First-principles data

PBEsol predicts that MgZnO2 (#166) (-1.6% uniaxial strain along [1-100]) has an arithmetic mean of the Voigt and Reuss shear moduli of 86.79 GPa, a Hill Young's modulus E_H of 223.9 GPa, a strain-induced change in total energy of 2.117 meV per atom, a longitudinal stress in uniaxial tension (+) or compression (−) of -4.017 GPa and a Poisson's ratio (Voigt–Reuss–Hill average) of 0.290.

PBEsol gives zinc-blende GaSb (F-43m) (+1% biaxial strain in the (001) plane) an arithmetic mean of the Voigt and Reuss shear moduli of 30.84 GPa, a Hill Young's modulus E_H of 76.47 GPa, a strain-induced change in total energy of 1.119 meV per atom, a half-trace of the in-plane stress tensor (compression negative) of 0.813 GPa, a Poisson's ratio (Voigt–Reuss–Hill average) of 0.240 and a polycrystalline longitudinal sound velocity of 4.040 km/s. In the lab, unstrained GaSb (F-43m) shows a shear modulus of 34.2 GPa (isotropic average of measured elastic constants) and a longitudinal speed of sound of 4.26 km/s (298 K). In the lab, unstrained GaSb (zincblende, F-43m) shows a Young's modulus of 88 GPa (isotropic polycrystal average) and a Poisson's ratio of 0.31.

PET-OMAD-S (machine-learned potential) predicts that SrZn2As2 (#164) (on the lattice of SrZn2Sb2) has an arithmetic mean of the Voigt and Reuss shear moduli of 21.05 GPa, a Hill Young's modulus E_H of 47.72 GPa, an elastic constant C11 of 52.31 GPa, an elastic constant C12 of 1.94 GPa, an elastic constant C13 of 8.70 GPa and an elastic constant C33 of 52.37 GPa.

PET-OMAD-S (machine-learned potential) gives Zn3CdO4 (#221) an arithmetic mean of the Voigt and Reuss shear moduli of 63.78 GPa, a Hill Young's modulus E_H of 170.3 GPa, a highest Γ-point phonon frequency of the simulation cell of 536.1 1/cm, a Poisson's ratio (Voigt–Reuss–Hill average) of 0.336, a polycrystalline longitudinal sound velocity of 5.968 km/s and a polycrystalline transverse sound velocity of 2.970 km/s.

PET-MAD-S 1.6 (machine-learned potential) gives NbWMo2 (#225) an arithmetic mean of the Voigt and Reuss shear moduli of 95.91 GPa, a Hill Young's modulus E_H of 244.7 GPa, an elastic constant C11 of 318.3 GPa, an elastic constant C12 of 113.5 GPa, an elastic constant C44 of 91.81 GPa and a Poisson's ratio (Voigt–Reuss–Hill average) of 0.276.

PET-OMAD-S (machine-learned potential) predicts that GaAl2N3 (#119) has an arithmetic mean of the Voigt and Reuss shear moduli of 109.1 GPa, a Hill Young's modulus E_H of 274.8 GPa, an elastic constant C11 of 368.0 GPa, an elastic constant C12 of 57.17 GPa, an elastic constant C13 of 147.4 GPa and an elastic constant C33 of 272.8 GPa.

PET-OMAD-S (machine-learned potential) predicts that Li4HCl3 (#221) has an arithmetic mean of the Voigt and Reuss shear moduli of 23.98 GPa, a Hill Young's modulus E_H of 58.56 GPa, a highest Γ-point phonon frequency of the simulation cell of 537.4 1/cm, a Poisson's ratio (Voigt–Reuss–Hill average) of 0.221, a polycrystalline longitudinal sound velocity of 5.991 km/s and a polycrystalline transverse sound velocity of 3.584 km/s.

PET-OMAD-S (machine-learned potential) predicts that CuPt-ordered In2PAs has an arithmetic mean of the Voigt and Reuss shear moduli of 27.74 GPa, a Hill Young's modulus E_H of 71.91 GPa, an elastic constant C11 of 102.9 GPa, an elastic constant C12 of 40.74 GPa, an elastic constant C13 of 32.98 GPa and an elastic constant C33 of 109.6 GPa.

PBEsol gives rock-salt calcium selenide (+1.2% biaxial strain in the (001) plane) an arithmetic mean of the Voigt and Reuss shear moduli of 33.46 GPa, a Hill Young's modulus E_H of 81.50 GPa, a strain-induced change in total energy of 2.496 meV per atom, a half-trace of the in-plane stress tensor (compression negative) of 1.486 GPa and a Poisson's ratio (Voigt–Reuss–Hill average) of 0.218.

PET-OMAD-S (machine-learned potential) gives dolomite CaMgC2O6 (R-3) an arithmetic mean of the Voigt and Reuss shear moduli of 44.52 GPa, a Hill Young's modulus E_H of 115.2 GPa, an elastic constant C11 of 200.9 GPa, an elastic constant C12 of 70.51 GPa, an elastic constant C13 of 58.01 GPa and an elastic constant C33 of 106.8 GPa. In experiments on it, the shear modulus is 45 GPa (dolomite), the Young's modulus is 116.6 GPa (dolomite), the C11 is 205 GPa (dolomite, 298 K), the C12 is 71 GPa (dolomite), the C13 is 57.4 GPa (dolomite) and the C33 is 112.8 GPa (ultrasonic).

PBEsol gives aluminum nitride an arithmetic mean of the Voigt and Reuss shear moduli of 119.2 GPa, a Hill Young's modulus E_H of 298.9 GPa, an elastic constant C11 of 379.9 GPa, an elastic constant C12 of 137.4 GPa and an elastic constant C13 of 107.3 GPa. In experiments on it, the shear modulus is 131 GPa, the Young's modulus is 345 GPa (bulk value), the C11 is 390 GPa (wurtzite), the C12 is 148.5 GPa (single crystal, ultrasonic pulse-echo) and the C13 is 99 GPa (wurtzite, 298 K).

PET-OMAD-S (machine-learned potential) predicts that LiHF2 (R-3m) has an arithmetic mean of the Voigt and Reuss shear moduli of 21.64 GPa, a Hill Young's modulus E_H of 56.76 GPa, an elastic constant C11 of 70.13 GPa, an elastic constant C12 of 20.45 GPa, an elastic constant C13 of 30.01 GPa and an elastic constant C33 of 205.4 GPa.

PBEsol predicts that HgZnTe2 (#160) has an arithmetic mean of the Voigt and Reuss shear moduli of 17.61 GPa, a Hill Young's modulus E_H of 46.73 GPa, an elastic constant C11 of 71.14 GPa, an elastic constant C12 of 32.44 GPa, an elastic constant C13 of 29.61 GPa and an elastic constant C33 of 79.79 GPa.

PBEsol gives CaAl2Si2-type BaCd2As2 (P-3m1) an arithmetic mean of the Voigt and Reuss shear moduli of 28.59 GPa, a Hill Young's modulus E_H of 72.38 GPa, an elastic constant C11 of 99.18 GPa, an elastic constant C12 of 30.95 GPa and an elastic constant C13 of 29.74 GPa.

PET-OMAD-S (machine-learned potential) gives TiWAlC (#187) an arithmetic mean of the Voigt and Reuss shear moduli of 111.2 GPa, a Hill Young's modulus E_H of 273.8 GPa, an elastic constant C11 of 303.2 GPa, an elastic constant C12 of 98.97 GPa, an elastic constant C13 of 103.7 GPa and an elastic constant C33 of 304.3 GPa.

PBEsol predicts that scheelite-type strontium molybdate has an arithmetic mean of the Voigt and Reuss shear moduli of 33.64 GPa, a Hill Young's modulus E_H of 87.31 GPa, an elastic constant C11 of 120.2 GPa, an elastic constant C12 of 61.89 GPa, an elastic constant C13 of 46.10 GPa and an elastic constant C33 of 104.3 GPa. As measured, it has a shear modulus of 33.4 GPa (Hill average from single-crystal elastic constants, ultrasonic pulse), a Young's modulus of 87 GPa, a C11 of 119 GPa (ultrasound velocities), a C12 of 62 GPa (tetragonal, single crystal, 298 K), a C13 of 48 GPa (tetragonal, single crystal, 298 K) and a C33 of 104 GPa (ultrasound velocities).

PBEsol predicts that cesium hexachlorogermanate (#225) has an arithmetic mean of the Voigt and Reuss shear moduli of 6.26 GPa, a Hill Young's modulus E_H of 15.93 GPa, an elastic constant C11 of 17.99 GPa, an elastic constant C12 of 8.46 GPa and an elastic constant C44 of 7.52 GPa.

PBEsol predicts that cubic SrF2 (Fm-3m) has an arithmetic mean of the Voigt and Reuss shear moduli of 34.49 GPa, a Hill Young's modulus E_H of 89.44 GPa, an elastic constant C11 of 125.2 GPa, an elastic constant C12 of 47.29 GPa and an elastic constant C44 of 31.82 GPa. Measurements on SrF2 (Fm-3m) find a shear modulus of 34.91 GPa (fluorite, 295 K, Hill average of single-crystal constants, ultrasonic pulse), a Young's modulus of 89 GPa, a C11 of 124 GPa (cubic, single crystal, 298 K), a C12 of 43 GPa (single crystal) and a C44 of 31.28 GPa (fluorite, single crystal, 300 K, ultrasonic).

PBEsol predicts that chalcopyrite CuTlSe2 has an arithmetic mean of the Voigt and Reuss shear moduli of 18.92 GPa, a Hill Young's modulus E_H of 51.05 GPa, an elastic constant C11 of 70.38 GPa, an elastic constant C12 of 49.49 GPa, an elastic constant C13 of 48.98 GPa and an elastic constant C33 of 71.63 GPa.

PET-OMAD-S (machine-learned potential) gives iridium oxide (#136) (at 9 GPa) an arithmetic mean of the Voigt and Reuss shear moduli of 91.40 GPa, a Hill Young's modulus E_H of 250.7 GPa, an elastic constant C11 of 351.1 GPa, an elastic constant C12 of 326.2 GPa, an elastic constant C13 of 235.0 GPa and an elastic constant C33 of 689.0 GPa.

PBEsol predicts that zircon-type LuVO4 (I41/amd) has an arithmetic mean of the Voigt and Reuss shear moduli of 54.85 GPa, a Hill Young's modulus E_H of 146.3 GPa, an elastic constant C11 of 268.3 GPa, an elastic constant C12 of 55.92 GPa and an elastic constant C13 of 92.71 GPa.

PET-OMAD-S (machine-learned potential) gives BeZrSi (#194) an arithmetic mean of the Voigt and Reuss shear moduli of 117.4 GPa, a Hill Young's modulus E_H of 271.6 GPa, an elastic constant C11 of 289.9 GPa, an elastic constant C12 of 58.16 GPa, an elastic constant C13 of 60.75 GPa and an elastic constant C33 of 251.3 GPa.

PET-OMAD-S (machine-learned potential) predicts that CdZnTe2 (R3m) has an arithmetic mean of the Voigt and Reuss shear moduli of 18.44 GPa, a Hill Young's modulus E_H of 48.25 GPa, an elastic constant C11 of 68.38 GPa, an elastic constant C12 of 27.88 GPa, an elastic constant C13 of 26.16 GPa and an elastic constant C33 of 81.07 GPa.

PET-OMAD-S (machine-learned potential) gives tetragonal palladium oxide an arithmetic mean of the Voigt and Reuss shear moduli of 33.96 GPa, a Hill Young's modulus E_H of 95.41 GPa, an elastic constant C11 of 212.5 GPa, an elastic constant C12 of 98.90 GPa, an elastic constant C13 of 163.2 GPa and an elastic constant C33 of 325.3 GPa.